First-principles data

compound & space group & system & functional & remark & result & lab value \\
\hline
In3GaSe4 & #156 & - & HSE06@PBE & - & calculated energy gap 0.96 eV & - \\
KRbCd2O3 & #166 & - & MACE-MPA-0 (machine-learned potential) & - & minimum optical phonon frequency ω_min at the Γ point (imaginary modes negative) -174.3 cm^-1 & - \\
WMoO6 & #103 & under biaxial strain of -1% in the (100) plane & r²SCAN & - & minimum optical phonon frequency ω_min at the Γ point (imaginary modes negative) -190.9 cm^-1 & - \\
MnFe2Ni9 & #65 & - & LDA & - & average DOS within approximately ±0.4 eV of the Fermi level 0.963 states/eV per atom; spin polarization ratio near the Fermi energy -23.36 %; maximum atom-resolved spin moment 3.005 μ_B & - \\
GaAl3P2As2 & #156 & - & optB88-vdW & - & hole eff. mass (directional harmonic avg.) 0.225 m0 & - \\
orthorhombic Ba2LaCu3O7 & - & +1% [001] uniaxial strain & PBE+D3(BJ) & doubtful & average DOS within approximately ±0.4 eV of the Fermi level 0.349 states/eV per atom & - \\
Na4ReN2S & P4/mmm & - & MACE-MPA-0 (machine-learned potential) & - & minimum optical phonon frequency ω_min at the Γ point (imaginary modes negative) 43.21 cm^-1 & - \\
CeHf3Si4 & #6 & +0.5% [100] uniaxial strain & r²SCAN & - & strain energy 0.294 meV per atom; uniaxial tensile stress (negative in compression) 1.080 GPa & - \\
CdZnPt2F12 & #2 & under biaxial strain of -4.5% in the (001) plane & GGA-PBE & - & a-axis length 4.968 Å; cell parameter along the b axis 5.342 Å; c 9.605 Å; mass per unit volume 6.072 g/cm³; avg. NN distance rNN 1.985 Å; shortest bond length from Cd to its first coordination sphere 2.250 Å & - \\
BaHfZn2 & #123 & -2% [110] uniaxial strain & GGA-PBEsol & - & a-axis length 3.375 Å; c 7.834 Å; mass per unit volume 8.312 g/cm³; avg. NN distance rNN 2.937 Å; shortest bond length from Hf to its first coordination sphere 2.792 Å; longest Hf bond length in the first coordination shell 2.820 Å & - \\
Ge3Ga2Te6 & R3m & -1% biaxial strain in the (0001) plane & rev-vdW-DF2 & - & average DOS within approximately ±0.4 eV of the Fermi level 0.308 states/eV per atom; strain energy 1.423 meV per atom; mean in-plane stress (negative in compression) -0.828 GPa & - \\
InGaS2 & #187 & under biaxial strain of +3% in the (0001) plane & r²SCAN+rVV10 & - & volume 24.9 Å³/atom & - \\
CaFCl & #129 & under biaxial strain of +0.75% in the (001) plane & GGA-PBE & - & calculated minimum vertical band gap 5.676 eV & - \\
InGa3Se3S & #156 & under biaxial strain of -2% in the (0001) plane & PBE+D3(BJ) & - & hole eff. mass (directional harmonic avg.) 0.319 m0; strain energy 6.729 meV per atom; mean in-plane stress (negative in compression) -2.247 GPa & - \\
Sc2GaAl3N6 & #156 & - & PW91 & - & electron effective mass 0.50 m0 & - \\
gamma-In2S3 & P-3m1 & -1% biaxial strain in the (0001) plane & GW (G0W0@LDA) & - & calculated energy gap 1.28 eV & In2S3 (γ, P-3m1): optical gap 1.88 eV (300 K, As-doped, absorption) \\
Ga2MoO6 & #136 & - & CHGNet 0.3.0 (machine-learned potential) & - & minimum optical phonon frequency ω_min at the Γ point (imaginary modes negative) 69.34 cm^-1 & - \\
Cd2STe & #8 & - & r²SCAN+rVV10 & - & hole eff. mass (directional harmonic avg.) 0.267 m0 & - \\
ZrGeSiO6 & #3 & at 10 gigapascals & GLLB-SC & - & calculated energy gap 8.50 eV & - \\
MnPO3 & - & isolated sheet & r²SCAN & not the ground state & total magnetic moment per atom 1.00 μB/atom & - \\
CsScMo2O8 & #164 & +0.5% [1-100] uniaxial strain & r²SCAN & - & calculated energy gap 4.12 eV & - \\
HfZrTiSiO8 & #119 & +2% biaxial strain parallel to (110), zero out-of-plane strain & HSE03 & - & calculated minimum vertical band gap 4.876 eV & - \\
VReSe4 & #187 & - & LDA & - & average DOS within approximately ±0.2 eV of the Fermi level 0.868 states/eV per atom; maximum atom-resolved spin moment 0.000 μ_B & - \\
rutile MgF2 & - & starting from the rutile prototype & GGA-PBE & - & a-axis length 4.696 Å; c 3.091 Å; mass per unit volume 3.035 g/cm³; avg. NN distance rNN 2.016 Å; closest interatomic contact involving magnesium 2.016 Å & a = 4.62 Å (tP6), density 3.148 g/cm³ (sellaite, artificial material) \\
Sc2AlN3 & P-3m1 & - & GGA-PBEsol & - & calculated minimum vertical band gap 1.248 eV & - \\
AuPd4 & #166 & - & GGA-PBE & - & average DOS within approximately ±0.2 eV of the Fermi level 1.762 states/eV per atom & - \\
Mo2STe3 & #44 & under biaxial strain of +1% in the (010) plane & AM05 & - & calculated energy gap 0.41 eV & - \\
Li8SiGeO8 & Amm2 & -1.6% uniaxial strain along [010] & rigid-ion Morse (force field) & - & volume 9.5 Å³/atom & - \\
Mo6AgS8 & R-3 & - & GGA-PBE & - & volume 18.5 Å³/atom & - \\
T-La2CuO4 & #139 & +2% [001] uniaxial strain & PET-MAD-S 1.6 (machine-learned potential) & - & volume 13.5 Å³/atom & unstrained La2CuO4 (Cmce): volume 13.63 Å³/atom (diffraction) \\
Zn2STe & #156 & under biaxial strain of -1.5% in the (11-20) plane & PET-OMat-S (machine-learned potential) & - & volume 24.4 Å³/atom & - \\
RbLiTa2O6 & #38 & under biaxial strain of -3% in the (001) plane & GGA-PBE & - & longest Li bond length in the first coordination shell 1.914 Å; lattice strain perpendicular to the (001) planes 2.779 % & - \\